Calculations on TlCu3Se2 [C2/m, monoclinic] with r²SCAN+rVV10 yield a density of 7.99 g/cm3, a signed distance to the hull of all other phases (positive above) of 24 meV atom⁻¹ and a cohesion energy of 3.59 eV per atom.
Calculations on TaIrSn [F-43m] with r²SCAN+rVV10 yield a net magnetic moment μ of 0.00 μ_B/atom.
Calculations on Ba10Mg2Al2OsTa2W3O30 [Immm, orthorhombic] with r²SCAN+U yield an average volume per atom of 13.1 Å³/atom.
Calculations on the (1-31) surface of MgZr7O15 [P-1] with r2SCAN yield a specific surface energy of 0.91 J/m^2.
Calculations on K2ZnGeS4 [C2/c] with HSE06 yield a theoretical direct band gap of 4.08 eV, a density of 2.58 g/cm3 and a signed distance to the hull of all other phases (positive above) of 20 meV atom⁻¹.
With r²SCAN+rVV10, we obtain for MgBi2 [R-3m] (no spin) a density of 7.70 g/cm3, a cohesion energy of 2.30 eV per atom and a density of states at the Fermi level of 0.677 per eV per atom.
Calculations on G-phase MnAl12 with r2SCAN yield a net magnetic moment μ of 0.00 μ_B/atom.
With Boltzmann equation in r²SCAN+U, we obtain for KNaNi2O4 [P1, triclinic] (temperature: 300) a r2SCAN+U BTE mode-averaged phonon linewidth normalized by frequency at 300 K of 3.10 % and a relative contribution of phonon coherences to the lattice thermal conductivity at 300 K (BTE, r2SCAN+U) of 31.00 %.
With r²SCAN+rVV10, we obtain for KGeAs [P6_3mc, hexagonal] an average volume per atom of 26.8 Å³/atom.
With r2SCAN, we obtain for CuSc2PS2 [R3m, rhombohedral] an average volume per atom of 18.4 Å³/atom.
With r²SCAN+rVV10, we obtain for FeSeS (100) [Pbca, orthorhombic] (ISPIN = 1) an ionisation energy of 4.94 eV.
Calculations on the (0001) surface of Ge2Te3 [R-3m] with r²SCAN+rVV10 yield a specific surface energy of 0.18 J/m^2.
With r²SCANh, we obtain for LaAgTi2O6 [Cmmm, orthorhombic] a clamped-ion dielectric permittivity ε(∞) of 5.85, a lowest optical phonon frequency at Γ of 38 1/cm and a highest Γ-point phonon frequency including LO–TO splitting of 841 1/cm.
With r2SCAN, we obtain for TaW2Si6 (201) [C222, orthorhombic] a specific surface energy of 1.98 J/m^2.
With anisotropic Eliashberg theory in PBEsol, we obtain for primitive tetragonal YRh4B4 an anisotropic Eliashberg T_c of 13.0 K. In the lab, YRh4B4 (P42/nmc) shows a superconducting temperature of 11.34 K.
Calculations on GaP [Cm, monoclinic] (carriers: holes, per-atom: 0.05) with r2SCAN yield a SC transition temperature (r2SCAN, hole-doped, 0.05 h⁺/atom) of 0.4 K, a superconducting critical temperature T_c at a hole doping of 0.05 per atom (anisotropic theory, r2SCAN) of 0.4 K, a r2SCAN λ_ep at a hole doping of 0.05 h⁺/atom of 0.36 and a r2SCAN ω_ln for hole doping of 0.05 per atom of 18.2 meV.
Calculations on TiNiZn2 [F-43m, cubic] with r2SCAN yield a shear modulus μ of 54 GPa and a modulus of elasticity of 144 GPa.
With r²SCAN+rVV10, we obtain for Be3TeSe2 [P3_1, trigonal] a density of 4.61 g/cm3, a signed distance to the hull of all other phases (positive above) of 29 meV atom⁻¹ and a cohesion energy of 4.01 eV per atom.
With r²SCAN+rVV10, we obtain for ThSn2N [P4/nmm, tetragonal] a formation energy per atom of -0.85 eV per atom.
With r²SCAN+rVV10, we obtain for MgAl2BiSbTe [P3m1, trigonal] an average volume per atom of 31.4 Å³/atom.
With r²SCAN+rVV10, we obtain for TmTh2Pt2AgSn3 [P3m1] a density of 10.84 g/cm3 and a signed distance to the hull of all other phases (positive above) of 23 meV atom⁻¹.
With r2SCAN, we obtain for the (01-12) surface of Li2InAl [R-3m] a specific surface energy of 0.61 J/m^2.
Calculations on BaYTa2N5 [P4/mmm, tetragonal] with HSEsol yield an average volume per atom of 13.6 Å³/atom.
Calculations on SrPtO3 [Cmcm, orthorhombic] with r2SCAN yield a density of 8.82 g/cm3, a signed distance to the hull of all other phases (positive above) of -8 meV atom⁻¹ and a cohesion energy of 4.92 eV per atom.